Calculated properties

CsCu2F7 (Pmma, no. 51) by r²SCAN → density 4.57 g/cm³, energy above competing phases 13 meV/atom, cohesive energy 3.44 eV/atom
YZnAsO (P4/nmm) by HSE06 → calculated least direct gap 1.81 eV; vs measured: band gap = 1.9 eV (optical)
LiLuSe2 (R-3m, no. 166) by GGA-PBE → volume 22.4 Å³ per atom
CrAlSi (P4/nmm, no. 129) by r²SCAN → shear modulus 137 GPa, Young's modulus 322 GPa
Na2CuTaTe4 (I222, no. 23) by r2SCAN+rVV10 → volume 30.3 Å³ per atom
NaMnTiBr6 (P312, no. 149) by r2SCAN+U+rVV10 → formation energy -1.44 eV per atom
SrTc2O8 (P-3m1, no. 164), non-spin-polarized by GGA-PBE → density 2.73 g/cm³, cohesive energy 5.56 eV/atom
NaMnFeAs2 (P42/mmc, no. 131) by r²SCAN → density 4.61 g/cm³, energy above competing phases 45 meV/atom, cohesive energy 3.35 eV/atom, states at Fermi level 0.24 per eV per atom
MnCuP (Pnma, no. 62) by HSE06 → largest atomic moment 4.19 μB, magnetisation 0.00 T
ReNCl4 (I4, no. 79) by r2SCAN+U+rVV10 → formation energy -0.57 eV per atom
WOCl3 (C2, no. 5) by r2SCAN+U+rVV10 → volume 25.3 Å³ per atom
Al(OH)2F·H2O (Cmc21, no. 36) by r2SCAN+rVV10 → density 2.37 g/cm³, cohesive energy 4.41 eV/atom